{"compound": "CuIn3", "space_group": "Pm-3m, No. 221", "method": "PBEsol", "cell volume per atom [A^3/atom]": 21}
{"compound": "CoAu5In2Bi2", "space_group": "P3m1", "method": "MACE-MPA-0 (machine-learned potential)", "cell volume per atom [A^3/atom]": 22}
{"compound": "Ba4RhP", "space_group": "C2/m, No. 12", "method": "PBEsol", "cell volume per atom [A^3/atom]": 45}
{"compound": "In2Al3PAs4", "space_group": "Imm2, No. 44", "system": "(001)-plane biaxial strain: +3%", "method": "WC", "cell volume per atom [A^3/atom]": 25}
{"compound": "CoPd4Ni2Ag", "space_group": "P4mm, No. 99", "method": "MACE-MPA-0 (machine-learned potential)", "cell volume per atom [A^3/atom]": 14}
{"compound": "Ti2SnO", "space_group": "P6_3/mmc, No. 194", "method": "PBEsol", "cell volume per atom [A^3/atom]": 14}
{"compound": "SnVF5", "space_group": "Immm", "system": "spins ferromagnetic", "method": "PBEsol", "cell volume per atom [A^3/atom]": 16}
{"compound": "hexagonal diamond Si", "space_group": "P63/mmc", "method": "optPBE-vdW", "cell volume per atom [A^3/atom]": 21, "experiment": "Si (Fd-3m): volume = 20.02 Å³/atom (300 K, diffraction)"}
{"compound": "BaSr2O3", "space_group": "Immm, No. 71", "system": "chemically ordered, Immm", "method": "PBEsol", "cell volume per atom [A^3/atom]": 18}
{"compound": "PtF4 (platinum(IV) fluoride)", "space_group": "I4_1md, No. 109", "system": "+1.5% [110] uniaxial strain", "method": "PBEsol", "cell volume per atom [A^3/atom]": 13, "experiment": "unstrained PtF4 (Fdd2): volume = 12.71 Å³/atom (293 K, diffraction)"}
{"compound": "BaMg2P2O8", "space_group": "P-3, No. 147", "system": "(0001)-plane biaxial strain: -2%", "method": "PBEsol", "cell volume per atom [A^3/atom]": 15}
{"compound": "CdZn4SSe4", "space_group": "I-4m2, No. 119", "method": "r2SCAN", "cell volume per atom [A^3/atom]": 23}
{"compound": "CaCu4In", "space_group": "F-43m, No. 216", "method": "PET-OMAD-S (machine-learned potential)", "cell volume per atom [A^3/atom]": 15}
{"compound": "MgAl2SnO6", "space_group": "R3", "method": "r2SCAN", "cell volume per atom [A^3/atom]": 10}
{"compound": "tetragonal strontium zirconium trioxide", "method": "HSE06", "cell volume per atom [A^3/atom]": 14, "experiment": "SrZrO3 (Pnma): volume = 13.79 Å³/atom (diffraction)"}
{"compound": "PbGe3", "space_group": "P-4m2, No. 115", "system": "(110)-plane biaxial strain: -0.5%", "method": "r2SCAN", "cell volume per atom [A^3/atom]": 27}
{"compound": "Cs4KCuO2Se", "space_group": "P4/mmm, No. 123", "method": "HSE06", "cell volume per atom [A^3/atom]": 35}
{"compound": "In4B3P6Sb", "space_group": "R3m", "method": "PET-OMat-S (machine-learned potential)", "cell volume per atom [A^3/atom]": 21}
{"compound": "HgCd3S2Se2", "space_group": "R3m, No. 160", "method": "PBEsol", "cell volume per atom [A^3/atom]": 27}
{"compound": "ScPd2Sb", "space_group": "Immm, No. 71", "method": "r2SCAN", "cell volume per atom [A^3/atom]": 18}
{"compound": "hcp copper", "method": "PBEsol", "cell volume per atom [A^3/atom]": 11, "experiment": "Cu (Fm-3m): volume = 11.49 Å³/atom (180 K, diffraction)"}
{"compound": "VNi7Ge2", "space_group": "I4/mmm, No. 139", "system": "under 4 GPa", "method": "PBEsol", "cell volume per atom [A^3/atom]": 12}
{"compound": "KCu4S3", "space_group": "P4/mmm, No. 123", "system": "(001)-plane biaxial strain: -1%", "method": "HSE03", "cell volume per atom [A^3/atom]": 18}
{"compound": "HgCu7", "space_group": "Fm-3m, No. 225", "method": "LDA", "cell volume per atom [A^3/atom]": 12}